Calculated properties

| Crystal | Space group | Case | Method | Remark | Volume [Å^3/atom] | measured |
|---|---|---|---|---|---|---|
| Mo5 Ni2 | C2/m, #12 | at p = 6 GPa | PBEsol | - | 13.7 | - |
| Au2 Ni4 Pt1 | Cmmm, #65 | - | EAM (force field) | - | 13.4 | - |
| ditantalum silicide | I4/mcm, #140 | - | PET-MAD-S 1.6 (machine-learned potential) | - | 16.0 | - |
| zirconium dioxide | Pbca, #61 | - | MACE-MPA-0 (machine-learned potential) | - | 13.9 | ZrO2 (P21/c): volume 11.72 Å³/atom (diffraction) |
| TiW3S4Se4 | P3m1 | - | rVV10 | - | 20.2 | - |
| Ba3 Ge1 O4 | P4/mmm, #123 | - | PBEsol | - | 19.1 | - |
| Au2GeSe3 | Cmc21 | - | PET-MAD-S 1.6 (machine-learned potential) | doubtful: it relaxed to a cell whose proportions differ from the given one's by over 8% | 27.2 | - |
| Al2 Co3 Ga2 Mn1 | P4/mmm, #123 | P4/mmm atomic arrangement with 17% mixed pairs | MACE-MPA-0 (machine-learned potential) | - | 12.3 | - |
| Ag3 La4 Pd1 | Pmm2, #25 | - | HISS+SOC | - | 28.7 | - |
| Mo2 N2 Si1 Ti1 | P4mm, #99 | - | BEEF-vdW | - | 12.2 | - |
| ordered AlP0.5As0.5 | P-4m2, #115 | - | PBEsol | - | 21.7 | - |
| Cu2 Hg1 Sn1 Te4 | Ama2, #40 | - | HSE06 | - | 30.4 | - |